Within LDA, the In_Ga⁰ defect (next to 1 In and 3 S) in Ga3InSe2S2 (#156) (32-atom supercell, referenced to the pure elements) (remark: doubtful: it includes the strain energy of another functional's geometry) is found to have a defect formation energy of 0.05 eV.

GeSSe (#7) was studied in PET-OMAD-S+D3(BJ) (machine-learned potential), where its cell volume per atom equals 22.8 Å³ per atom.

Within PBE, the Fe_Cr defect in a sheet of GeCrTe3 (site fraction 1/6) is found to have an ionization energy of 4.93 eV.

ZnMgSn6O8 (#1) was studied in LDA+U, where its calculated energy band gap equals 0.89 eV.

AgSbBr4 (P2/m) was studied in PBE+D3(BJ), where its Voigt–Reuss–Hill shear modulus equals 6.74 GPa, its VRH Young's modulus equals 17.72 GPa and its Poisson's ratio (Hill) equals 0.315.

Within LDA, the (100) Zr2O2STe surface (#4) (17.4 Å thick layer) is found to have a calculated E_g^dir of 1.227 eV.

Within MACE-MPA-0 (machine-learned potential), a neutral Cu interstitial in Mg2TiGeO6 (R3) (40-atom cell, from the pure elements) is found to have a defect formation energy of 3.10 eV.

the (110) zincblende BP surface (16.0 Å thick layer) was studied in r²SCAN, where its average nearest-neighbor distance equals 1.941 Å, its film thickness t from the outermost nuclear positions equals 14.70 Å and its shortest interatomic distance d_min equals 1.889 Å.

Within mBJ, 4H-Ge (#194) is found to have a calculated maximum bandgap in the neighbourhood of the Fermi energy of 0.634 eV and a calculated electronic gap between occupied and empty levels of 0.634 eV.

The (010) surface of Li2ScBiS4 (C2/m) (3.8 Å film) was studied in PBE, where its ionization energy equals 5.81 eV.

Within HSE06, the In_Mn defect in a sheet of NiMnCl4 (x_In = 25%) is found to have an ionization energy of 4.52 eV.

The (010) surface of Ga2AlAs2Sb (Imm2) (8.3 Å film) was studied in HSEsol, where its calculated E_g^dir equals 1.646 eV.

The (110) surface of stishovite (SiO2) (#136) (12.0 Å thick layer) was studied in non-SCC DFTB (tight binding), where its surface energy σ equals 0.66 J/m². Experimentally, SiO2 (phase not stated) has a mean surface energy of 0.287 J/m².

the (100) NbTaCN surface (#44) (4.5 Å thick layer) was studied in PBE, where its electron work function equals 4.02 eV.

The V_Hf⁰ defect (site 1 of 2) in Zr2Hf2C3 (#160) (simulation box of 28 atoms) was studied in WC, where its near-Fermi-level density of states (DOS, window half-width ≈ 0.4 eV) equals 0.519 states/eV per atom.

Within HSE03, the Ti_Ga defect in Al2GaInN4 (#111) (site fraction 1/4) is found to have a calculated maximum bandgap in the neighbourhood of the Fermi energy of 2.321 eV, a calculated electronic gap between occupied and empty levels of 0.696 eV, a total spin magnetic moment of the cell of 0.981 Bohr magnetons and a highest spin magnetic moment among all atomic sites of 0.887 Bohr magnetons.

Within r²SCAN, GeCSi6 (#146) (remark: doubtful: it includes the strain energy of another functional's geometry) is found to have an enthalpy of mixing ΔH_mix from the R-3 end members GeSi3 and CSi3 of 92.71 meV atom⁻¹.

The Fe_Co defect (site 2 of 2) in Ni2Co3Si10 (#12) (site fraction 1/6) was studied in PBE, where its near-Fermi-level density of states (DOS, window half-width ≈ 0.4 eV) equals 0.259 states/eV per atom.

the (010) ZnCdF4 surface (#65) (14.0 Å thick layer) was studied in PBE, where its ionization energy equals 8.02 eV.

Within LAK, PbPd2Lu2 (#127) is found to have a near-Fermi-level density of states (DOS, window half-width ≈ 0.4 eV) of 0.460 states/eV per atom.

the (100) Cu2SrSb2 surface (#129) (6.9 Å thick layer) was studied in PBE, where its average nearest-neighbor distance equals 2.776 Å, its film thickness t from the outermost nuclear positions equals 4.971 Å and its shortest interatomic distance d_min equals 2.582 Å.

the (100) VTa surface (#11) (11.0 Å thick layer) was studied in SevenNet-0 (machine-learned potential), where its surface energy σ equals 2.94 J/m².

the (110) α-BiLi surface (7.1 Å thick layer) was studied in optB86b-vdW, where its near-Fermi-level density of states (DOS, window half-width ≈ 0.2 eV) equals 0.522 states/eV per atom.

The As_Ge defect in Hf3Ge2 (#127) (site fraction 1/12) was studied in PBEsol, where its unit cell dimension a equals 7.098 Å, its length of lattice vector c equals 3.652 Å, its average of the 9 shortest interatomic distances from the doping site equals 2.767 Å and its lattice volume change on a per-atom basis equals -0.075 %.

Within MEAM (force field), the Ni_i⁰ defect in Ni (27-atom supercell, referenced to the pure elements) is found to have a defect formation energy of 7.14 eV.

A 2D sheet of TiHf3S8 (#10) (2 monolayers) was studied in LDA, where its calculated E_g^dir equals 0.605 eV.

VTaO5 (#11) was studied in PBEsol, where its calculated energy band gap equals 1.53 eV.

Within PW91, NiAs2 (#225) (remark: doubtful: it includes the strain energy of another functional's geometry) is found to have a formation energy from the elements of -0.03 eV/atom.

Within PBE+D3, Cd3ZnCl6Br2 (#156) (remark: doubtful: it includes the strain energy of another functional's geometry) is found to have an enthalpy of mixing ΔH_mix from the P3m1 end members Cd2Cl3Br and Zn2Cl3Br of 12.09 meV atom⁻¹.

The V_Ga⁰ defect (site 4 of 6) in Ga2NP (#156) (36-atom supercell, referenced to the pure elements) was studied in PBE, where its defect formation energy equals 2.49 eV.

SnO2 (#152) was studied in LDA, where its cell volume per atom equals 15.4 Å³ per atom. Experiment gives SnO2 (P42/mnm) a volume of 11.92 Å³/atom (diffraction).

Nb2AsP (#7) was studied in PET-OMAD-S (machine-learned potential), where its cell volume per atom equals 16.4 Å³ per atom.